First-principles data

AM05 predicts that In substituting for W in WAlO4 (Cmmm) (1 in 4) (remark: doubtful: a missing or small moment may come from starting with too little spin, or none) has a density of states within about 0.4 eV of the Fermi level of 0.129 states/eV per atom.
HISS gives Sr2CoPtO6 (I4/m) a magnetic moment of 0.30 μB per atom.
GLLB-SC predicts that ordered SrTe0.75S0.25 (Pm-3m) has an electron effective mass of 0.37 electron masses.
GFN1-xTB (tight binding) predicts that an O substitutional on N (site 2 of 2) in B3N2As (R32) (dopant: O, 25%) (remark: doubtful: it relaxed to a cell whose proportions differ from the given one's by over 8%) has a computed widest gap near the Fermi level of 2.035 eV and a computed gap between filled and empty levels of 0.000 eV.
r2SCAN gives Fe substituting for Mo (15-fold site) in Mo4Ni3 (Cmmm) (1 in 16) (remark: doubtful: the cells may be in different spin or electronic states, so their differences needn't come from the stated change) a density of states within about 0.4 eV of the Fermi level of 0.953 states/eV per atom.
r2SCAN predicts that a Li substitutional on Zn in BaMgZn2Ga2 (P-3m1) (1 out of 18) has a density of states within about 0.4 eV of the Fermi level of 0.418 states/eV per atom.
OFR2 predicts that Lu substituting for Y in YFe2Ga2C (P4/mmm) (1 in 4) (remark: doubtful: it includes the strain energy of another functional's geometry) has a substitution energy of 0.24 eV.
HSE06+D3(BJ) gives a two-dimensional (2D) nanosheet of TiS2 (C2/m) (N = 2 layers) a computed smallest direct gap of 1.155 eV.
HSE06 gives VTa2NbC4 (R-3m) a computed band gap of 0.00 eV.
SCAN+rVV10 predicts that KNaCdSnS4 (I-4) (remark: doubtful: it includes the strain energy of another functional's geometry) has a formation energy of -1.01 eV per atom.
rVV10 predicts that Ru5NiAl6 (P4/mmm) has a density of states within about 0.4 eV of the Fermi level of 0.645 states/eV per atom.
HSE06 gives a neutral Ta-on-Hf antisite in HfTa2C2 (Immm) (35-atom supercell) a density of states within about 0.4 eV of the Fermi level of 0.260 states/eV per atom.
SevenNet-l3i5 (machine-learned potential) predicts that HfTi2O (Cmmm) has a lowest optical phonon at the zone centre (negative if imaginary) of 131.4 cm⁻¹.
HSE06 predicts that a neutral Mg-on-Pd antisite in MgPd2Au5 (Pbam) (supercell size: 32 atoms, reference: pure elements) (remark: doubtful: it includes the strain energy of another functional's geometry) has a formation energy of -0.54 eV.
MACE-MPA-0 (machine-learned potential) predicts that a Fe substitutional on vanadium in A15 V3Co (1 out of 24) has a substitution energy of 0.10 eV.
SevenNet-0 (machine-learned potential) predicts that TiNiGeSi (Pmn21) has a lowest optical phonon at the zone centre (negative if imaginary) of 43.29 cm⁻¹.
HSEsol gives a S substitutional on P in LaTiPO (P4/nmm) (1 out of 8) a density of states within about 0.4 eV of the Fermi level of 0.304 states/eV per atom.
LDA predicts that a neutral Nb-on-Al antisite in Nb2V3Al (R-3m) (24-atom supercell) has a density of states within about 0.4 eV of the Fermi level of 1.058 states/eV per atom.
r2SCAN+rVV10 gives VFeCoGa (F-43m) a density of states within about 0.4 eV of the Fermi level of 0.643 states/eV per atom, a spin polarisation near the Fermi level of 46.12 % and a largest spin moment on one atom of 1.025 μB.
r2SCAN predicts that the (010) surface of La2IrPd (Amm2) (5.9 Å film) has a work function of 3.14 eV.
LDA gives In4SbSe3 (I4/mmm) (remark: doubtful: it includes the strain energy of another functional's geometry) a formation energy of -0.41 eV per atom.
HSE06+D3(BJ) gives S substituting for I in BiSeI (P21/m) (1 in 8) a computed widest gap near the Fermi level of 1.844 eV and a computed gap between filled and empty levels of 0.000 eV. Experimentally, undoped BiSeI (Pnma) has a band gap of 1.29 eV (powder, diffuse reflectance).
BLYP gives Ni substituting for Cr in PdCr2Te4 (I41/amd) (1 in 8) (remark: doubtful: it includes the strain energy of another functional's geometry) a substitution energy of 0.57 eV.
HISS+SOC gives a (100) slab of ScBiS3 (P2_1/m) (6.1 Å thick) a computed smallest direct gap of 2.014 eV.
r2SCAN predicts that ordered CuI0.5Cl0.5 (P-4m2) has a density of 5.193 g/cm³, a mean distance to the nearest neighbour of 2.423 Å, a mean distance from I to its 4 nearest neighbours of 2.575 Å and a mean distance from Cl to its 4 nearest neighbours of 2.372 Å.
r2SCAN+SOC predicts that an Y substitutional on Ba (next to 5 Ba and 4 Ga) in Ba4AuGa (P4/mmm) (1 out of 16) has a substitution energy of 0.11 eV.
PBEsol predicts that a neutral Ga-on-As antisite (next to 3 Ga and 1 In) in In2Ga2P3As (Pm) (32-atom cell, from the pure elements) (remark: doubtful) has a formation energy of 1.72 eV.
r2SCAN predicts that a (10-10) slab of TiCoAl (P6_3/mmc) (3.6 Å thick) has a work function of 2.99 eV.
BEEF-vdW gives a Te substitutional on Cl in RbGeF2Cl (P2_1/m) (1 out of 6) a computed widest gap near the Fermi level of 2.227 eV and a computed gap between filled and empty levels of 0.000 eV.
HISS gives a (11-20) slab of Sc2BiS (R-3m) (3.8 Å thick) a density of states within about 0.2 eV of the Fermi level of 0.416 states/eV per atom.
r2SCAN predicts that a neutral N vacancy (next to 2 Ge and 2 Si) in SnGe2Si3N8 (Imm2) (28-atom cell) (remark: doubtful) has a net spin moment of the cell of 0.418 μB and a largest spin moment on one atom of 0.057 μB.
HSE06 predicts that the (001) surface of TiV2Si6 (C222) (19.1 Å film) has a density of states within about 0.2 eV of the Fermi level of 0.331 states/eV per atom.